Calculated properties

Compound & Space group & System & Functional & Remark & Result & experiment \\
\hline
PbTi2SiO6 & Fm-3m & at 8 GPa & r2SCAN & - & calculated band gap 1.92 eV & - \\
SnPbCd2Br4I4 & P-1 & +2.25% biaxial strain in the (100) plane & rVV10 & - & hole mass (harmonic mean over directions) 1.410 m_e; energy relative to the unstrained cell 3.713 meV/atom; mean in-plane stress, positive in tension 0.691 GPa & - \\
Mn3TeO6 & R-3 & - & HSEsol & - & net magnetic moment 1.50 μB/atom & - \\
N2S3O2 & C2/c & - & vdW-DF2 & - & calculated smallest direct gap 1.449 eV & - \\
Na2SrBe2F8 & R-3m & +3.6% shear strain between [11-20] and [1-100] & LDA & - & calculated smallest direct gap 6.932 eV & - \\
rock-salt SnTe & Fm-3m & +1.5% uniaxial strain along [111], other dimensions held & TM & - & reflectance at 589 nm 70.85 %; refractive index at 589 nm 3.128; extinction coefficient at 589 nm 5.087; refractive index at 193 nm 1.286; extinction coefficient at 193 nm 2.245 & unstrained SnTe (Fm-3m): refractive index 6.5 (at 1000 nm, 298 K) \\
Cs3RhF6 & C2/m & - & B3PW91 & - & calculated band gap 4.79 eV & - \\
bcc vanadium metal & - & - & LDA & - & density of states within about 0.2 eV of the Fermi level 1.710 states/eV per atom; mean Fermi velocity 4.163 10⁵ m/s & - \\
BaCuZnGe2 & I-4m2 & - & HSE06 & without LO-TO splitting & highest zone-center phonon frequency 191 cm-1 & - \\
MgAuSb & F-43m & -1% biaxial strain in the (001) plane & TM & - & density of states within about 0.2 eV of the Fermi level 0.170 states/eV per atom; mean Fermi velocity 6.498 10⁵ m/s; energy relative to the unstrained cell 1.074 meV/atom; mean in-plane stress, positive in tension -0.807 GPa & - \\
HfAlNbN3 & P-3m1 & P-3m1 order with 33% unlike pairs & PET-OMAD-S (machine-learned potential) & - & bulk modulus 263 GPa & - \\
Be4ZnTe5 & I-4m2 & - & r2SCAN & - & mean electron effective mass 0.38 m_e & - \\
Hf3ZrFe4 & I4/mmm & I4/mmm order with 50% unlike pairs & LDA & - & density of states within about 0.4 eV of the Fermi level 0.662 states/eV per atom & - \\
Nb2Mo5W5 & P2/c & - & r2SCAN & - & volume 16.1 Å³/atom & - \\
Ti4AlC2O & P-6m2 & on the lattice of Ti4GaC2O & r2SCAN & - & elastic constant C33 379.2 GPa; elastic constant C44 133.3 GPa; Poisson's ratio (Hill average) 0.198; longitudinal speed of sound in a polycrystal 9.140 km/s; transverse speed of sound in a polycrystal 5.610 km/s; elastic Debye temperature 810.9 K & - \\
TiMnPt2 & P4/mmm & - & PBEsol+SOC & - & net magnetic moment 0.67 μB/atom & - \\
NiAg3O6 & Cmmm & - & CHGNet 0.3.0 (machine-learned potential) & doubtful: it relaxed to a cell whose proportions differ from the given one's by over 8% & lowest optical phonon at the zone centre (negative if imaginary) 66.65 cm⁻¹ & - \\
C5N4 & R3c & +3% biaxial strain in the (11-20) plane & r2SCAN+rVV10 & - & volume 14.2 Å³/atom & - \\
HfNbCoSi2 & C2/m & -1.5% biaxial strain in the (010) plane & PET-OMat-S (machine-learned potential) & - & volume 14.7 Å³/atom & - \\
chromium sesquiselenide & P-31c & +3% biaxial strain in the (0001) plane & r2SCAN & - & density of states within about 0.4 eV of the Fermi level 0.160 states/eV per atom; spin polarisation near the Fermi level 85.78 %; largest spin moment on one atom 3.244 μB; energy relative to the unstrained cell 14.16 meV/atom; mean in-plane stress, positive in tension 3.628 GPa & unstrained Cr2Se3 (R-3): ordered moment 2.6 μB (for Cr, 6.5 K, quoted from the magnetic structure study of Adachi et al.) \\
Cd4SnS4Te & R3m & - & MACE-MPA-0 (machine-learned potential) & - & lowest optical phonon at the zone centre (negative if imaginary) 33.35 cm⁻¹ & - \\
copper(I) dicyanamide & Cmcm & - & HSE06+D3 & - & longest distance from Cu to its first shell of neighbours 1.809 Å & - \\
C4H8N3O4P & P1 & at 1.5 GPa & HSE06+BSE & - & binding energy of the lowest direct exciton 1.620 eV; energy of the lowest bright exciton 3.125 eV; refractive index at 589 nm with excitons 1.878 & - \\
Cd4HgSe5 & I-4 & - & Stillinger-Weber (force field) & - & shear modulus (Hill average) 28.42 GPa; Young's modulus (Hill average) 72.37 GPa; elastic constant C11 87.09 GPa; elastic constant C12 34.38 GPa; elastic constant C13 37.95 GPa; elastic constant C33 83.53 GPa & - \\
Y2Zn2Cu & C2/m & on the lattice of La2Zn2Cu & PBEsol & - & elastic Debye temperature 225.8 K & - \\
LaCdPSe & R-3m & on the lattice of LaCdPS & PBEsol & - & bulk modulus 75 GPa & - \\
ZrNiAs & Cmcm & - & LDA & - & density of states within about 0.2 eV of the Fermi level 0.795 states/eV per atom & - \\
La4Ag5Au & Amm2 & - & r2SCAN & - & elastic Debye temperature 150.9 K & - \\
AsTe & Fm-3m & -0.5% uniaxial strain along [001] & HISS+SOC & - & volume 25.0 Å³/atom & - \\
Ge4SeTe3 & Pm & - & PBEsol & - & lowest optical phonon at the zone centre (negative if imaginary) 51.50 cm⁻¹ & - \\
LaMnNP & P4/nmm & +3% biaxial strain in the (001) plane & PBEsol & - & lattice constant a 3.879 Å; lattice constant c 7.912 Å; density 6.663 g/cm³; mean distance to the nearest neighbour 2.034 Å; shortest distance from La to its first shell of neighbours 2.444 Å; longest distance from La to its first shell of neighbours 2.751 Å & - \\
Mg2SnCdS4 & C2/m & on the lattice of Mg2SnCdSe4 & PBEsol & - & elastic Debye temperature 285.3 K & - \\